Formula	Space group	Case	experiment	Functional	Remark	Result
cubic ZrPtGe	F-43m	P = 6 GPa	ZrPtGe (Pnma) at ambient pressure: volume 16.91 Å³/atom (295 K, diffraction)	GGA-PBE	-	V/N 19 Å³ per atom
triclinic SrGe2O5	P-1	-	-	rigid-ion Morse (force field)	doubtful	shear modulus (VRH average) 43.77 GPa; E_Hill 118.7 GPa; Poisson's ratio νH in the Hill approximation 0.356; vL (polycrystal) 6.123 km s⁻¹; S-wave velocity of the polycrystalline material 2.896 km s⁻¹; θD from elastic constants 418.7 K
rhombohedral In5P2As3	R3m	biaxially strained by -0.75% in the (11-20) plane	-	PET-OMAD-S (machine-learned potential)	-	V/N 27 Å³ per atom
trigonal Cd2AsCl	P3m1	+2.4% biaxial (0001) strain at constant perpendicular cell length	-	GGA-PBE	-	mean in-plane normal stress in the tension-positive convention 1.859 GPa
rhombohedral InPO3	R3m	-	-	rev-vdW-DF2	-	C13 55.23 GPa; C33 194.8 GPa; C44 12.14 GPa; Poisson's ratio νH in the Hill approximation 0.349
trigonal TlAlPAs	P3m1	at the lattice parameters of InAlPAs	-	r²SCAN	-	mean distance to the closest neighbouring atom 2.462 Å; average distance from the Tl site to its 4 nearest neighbors 2.575 Å
tetragonal PbTiO3	-	under uniaxial strain of +3% in the [001] direction	-	GGA-PBEsol	-	directionally averaged hole effective mass (harmonic mean) 0.490 m_e; ΔE vs. the undeformed cell 0.329 meV per atom; longitudinal stress in uniaxial tension (+) or compression (−) 0.329 GPa
rhombohedral NaLiBi2O6	R3	-	-	MACE-MPA-0 (machine-learned potential)	-	shear modulus (VRH average) 49.55 GPa; E_Hill 125.0 GPa; C11 149.1 GPa; C12 53.05 GPa; C13 58.70 GPa; C33 146.2 GPa
orthorhombic TiIrNi2Si8	Cmmm	-	-	GGA-PBEsol	-	crystal density 5.670 g/cm^3; mean distance to the closest neighbouring atom 2.359 Å; lattice parameter a 7.102 Å; unit-cell edge length b 12.90 Å; unit-cell parameter c 3.721 Å; average distance from the Ir site to its 8 nearest neighbors 2.528 Å
tetragonal RbGaF4	I-4m2	-	-	revPBE	-	ΔEf -2.6 eV/atom
monoclinic Mo3Ru3Al5	Cm	biaxially strained by +2.4% in the (001) plane	-	GGA-PBEsol	-	DOS near EF (about ±0.4 eV) 0.748 states/eV per atom; ΔE vs. the undeformed cell 9.814 meV per atom; mean in-plane normal stress in the tension-positive convention 4.075 GPa
monoclinic GeSi3O8	C2	biaxially strained by +1.6% in the (001) plane	-	rigid-ion Morse (force field)	-	V/N 15 Å³ per atom
monoclinic Zn4S3O	Cm	-	-	GGA-PBEsol	-	V/N 17 Å³ per atom
FeSe	-	2D slab, at the lattice parameters of FeTe	-	GGA-PBEsol	doubtful: the cells may be in different spin or electronic states, so their differences needn't come from the stated change	mean distance to the closest neighbouring atom 2.274 Å; vertical distance between the top and bottom atoms 2.841 Å; average distance from the Se site to its 4 nearest neighbors 2.274 Å
monoclinic Ta2O5	C2/m	biaxially strained by -1.5% in the (001) plane	unstrained Ta2O5 (Pmmm): volume 12.73 Å³/atom (diffraction)	optB88-vdW	-	V/N 13 Å³ per atom
trigonal ScInGa2O6	P3m1	P = 6 GPa	-	GGA-PBEsol	-	wavenumber of the lowest-lying optical phonon at the Brillouin zone centre (negative if imaginary) 80.30 cm-1; ε∞ (isotropic average) 4.559; direction-averaged n(0) 2.135; birefringence Δn (ne − no) -0.032
purple gold (AuAl2)	-	-	Debye temperature 192 K (from 197Au recoil-free fraction, Mössbauer recoil-free fraction)	CHGNet 0.3.0 (machine-learned potential)	-	vL (polycrystal) 3.864 km s⁻¹; S-wave velocity of the polycrystalline material 0.801 km s⁻¹; θD from elastic constants 103.0 K
Fe6CoPt	Amm2	-	-	GGA-PBE	-	total magnetic moment per atom 2.2 Bohr magnetons per atom
BaZnOS	Cmcm	-3% uniaxial strain along [100], other dimensions held	-	r²SCAN	-	ΔE vs. the undeformed cell 7.969 meV per atom; longitudinal stress in uniaxial tension (+) or compression (−) -4.492 GPa
tetragonal ZnPbO2	P4mm	-	-	vdW-DF-cx	doubtful: it relaxed to a cell whose proportions differ from the given one's by over 8%	ΔEf -1.3 eV/atom
hexagonal BaSi2	P6/mmm	-	-	r²SCAN	-	DOS near EF (about ±0.2 eV) 0.582 states/eV per atom
cubic BaZrO3	Pm-3m	input structure in space group R3m	smallest direct gap 4.89 eV (cubic perovskite, UV-visible transmittance)	r²SCAN	-	computed direct band gap 3.969 eV
tetragonal ScCu2	I4/mmm	biaxially strained by +1.6% in the (001) plane	-	GGA-PBE	-	computed bandgap 0.0 eV
tetragonal SnZnSe2	P4mm	at the lattice parameters of SnZnS2	-	vdW-DF-cx	without LO-TO splitting	maximum zone-center phonon frequency (no LO-TO splitting) 248 cm-1
tetragonal Hf4CN2	I4/mmm	at the lattice parameters of Nb4CN2	-	r²SCAN	-	DOS near EF (about ±0.2 eV) 0.443 states/eV per atom
cubic TiGe	F-43m	at the lattice parameters of SnGe	-	HSEsol	-	computed direct band gap 0.864 eV
rhombohedral YSc2InN4	R3m	biaxially strained by +1.5% in the (0001) plane	-	GGA-PBE	-	effective mass of electrons 0.44 m_e
tetragonal ScNbO4	P-4m2	at the lattice parameters of AlNbO4	-	GGA-PBE	-	mean distance to the closest neighbouring atom 1.984 Å; average distance from the Sc site to its 4 nearest neighbors 2.022 Å
cubic NiCo2Se4	Fd-3m	at the lattice parameters of NiCo2S4	-	r²SCAN	-	DOS near EF (about ±0.4 eV) 0.344 states/eV per atom
rock-salt CsCl	Fm-3m	biaxially strained by -2% in the (001) plane	CsCl (Pm-3m): highest zone-centre phonon 101 cm⁻¹ (film, far-infrared transmission)	GGA-PBEsol	without LO-TO splitting	maximum zone-center phonon frequency (no LO-TO splitting) 116 cm-1
trigonal LaScO3	P3m1	P = 1.5 GPa	LaScO3 (Pnma) at ambient pressure: volume 13.31 Å³/atom (diffraction)	r²SCAN	-	V/N 14 Å³ per atom
triclinic CuMnO2	P-1	-	-	r²SCAN	-	d_max from O to its first coordination shell 1.938 Å